First-principles data

Task: estimate the rev-vdW-DF2 result for CB₄Cl₆O (R3m).
Answer: E_f -0.77 eV atom⁻¹

Q: What does r²SCAN give for InAl4AsPSb3 (P1) (P1 order with 60% unlike pairs)?
A: The E_f is -0.36 eV atom⁻¹.

Task: estimate the SevenNet-0 (machine-learned potential) result for IrRu7 (Fm-3m).
Answer: E_f -0.01 eV atom⁻¹

Task: estimate the LDA result for intermetallic TaAu₃ (Pmmn) (remark: doubtful: it includes the strain energy of another functional's geometry).
Answer: E_f -0.08 eV atom⁻¹

Task: estimate the MS2 result for intermetallic Y₂ZnIn (P4/mmm) (remark: doubtful: it includes the strain energy of another functional's geometry).
Answer: E_f -0.50 eV atom⁻¹

Task: estimate the SOGGA result for MgNb2S4 (Pnnm).
Answer: E_f -1.35 eV atom⁻¹

Q: What does PBEsol give for intermetallic CoPt₂Cu (P4/mmm)?
A: The E_f is -0.12 eV atom⁻¹.

Task: estimate the r²SCAN result for HfTiO₄ (hafnium titanium oxide) (Cmmm).
Answer: E_f -3.60 eV atom⁻¹
Experiment gives HfTiO4 (orthorhombic alpha-PbO2 type, disordered, Pbcn) a formation enthalpy of -2034 kJ/mol, or -3.513 eV/atom (powder, 298 K, oxide-melt solution calorimetry with tabulated oxide enthalpies).

Q: What does PBEsol give for Ca₂RuAu₃O₆ (calcium ruthenium gold oxide) (C2/m) (remark: doubtful)?
A: The E_f is -1.37 eV atom⁻¹.

Q: What does PBEsol give for intermetallic SrNiCuZn (R3m)?
A: The E_f is -0.15 eV atom⁻¹.

Q: What does r²SCAN give for Cs₂YbBrCl₃ (Cmcm)?
A: The E_f is -2.54 eV atom⁻¹.

Q: What does LDA give for CdBiI (cadmium bismuth iodide) (P2₁/m) (remark: doubtful: it includes the strain energy of another functional's geometry)?
A: The E_f is -0.33 eV atom⁻¹.